First-principles data

Crystal, Space group, Case, Functional, Result, expt.
body-centered tetragonal zinc monoxide, -, "(100) facet, 8.3 Å film", DFT-LDA, IP 5.89 eV, "ZnO (P63mc): ionisation energy = 7.3 eV (n-type, depends on adsorbed gases)"
gallium(III) antimonide, -, "film with its surfaces parallel to the (10-10) planes, about 8 Å thick, with As for the outermost Sb", PBE0@PBE, theoretical minimum vertical band gap 2.025 eV, -
tetragonal tungstia, P-421m, "neutral V_W, 32-atom cell, W-rich", PET-OMAD-S (machine-learned potential), ΔEf 12.46 eV, -
orthorhombic Ge1 O4 Si1, C2221, "neutral V_O (site 1 of 2), 24-atom cell", GGA-PBE, mean radial displacement of the defect's first coordination shell (positive outward) -0.289 Å; largest atomic shift in the host crystal 0.479 Å, -
tetragonal As1 Ca1 Fe2 P1, I4mm, "(100) facet, 7.7 Å film", GGA-PBEsol, net magnetic moment μ 0.19 μB/atom, -
Na2LiGaAs2, Cmce, -, MACE-MPA-0+D3(BJ) (machine-learned potential), volume 20.0 Å3/atom, volume = 20.82 Å³/atom (diffraction)
InAlO3, R32, -, GGA-PBE, average electron effective mass 0.25 m₀, -
monoclinic Mo1 Re1 S4, C2/m, "2D slab, 1 layer", DFT-LDA, DOS near EF (about ±0.2 eV) 0.516 states/eV per atom, -